Computed values

| crystal | space group | system | theory | cell volume per atom [Å3/atom] | experimental value |
|---|---|---|---|---|---|
| HgZn5STe3Se2 | Pm | - | PBEsol | 25 | - |
| AuIn2Bi | R3m | - | r2SCAN | 27 | - |
| γ-molybdenum monocarbide | - | under uniaxial strain of -2% in the [1-100] direction | PBEsol | 10 | - |
| CaMgAg3AuIn2 | R-3m | - | SevenNet-0 (machine-learned potential) | 21 | - |
| Al4RuCo4Ni | P4/mmm | - | PBEsol | 12 | - |
| Cs2NpCl6 | Fm-3m | - | PBEsol | 33 | - |
| Nb6Zn7 | R-3m | - | PET-OMat-S (machine-learned potential) | 16 | - |
| scheelite-type KTcO4 | I41/a | -0.8% biaxial strain in the (001) plane | PET-OMat-S (machine-learned potential) | 18 | unstrained KTcO4 (I41/a): volume 16.99 Å³/atom (diffraction) |
| Ni3AuSn3 | Cm | - | MACE-MPA-0 (machine-learned potential) | 18 | - |
| Ti2NbNi3Cu3Al3 | Imm2 | at p = 10 GPa | r2SCAN | 12 | - |
| TiZrTaSe6 | P3m1 | -1.5% isotropic strain within the (0001) plane | r²SCAN+rVV10 | 23 | - |
| NiRh3Co4 | P4mm | under uniaxial strain of -2.25% in the [110] direction | MACE-MPA-0 (machine-learned potential) | 12 | - |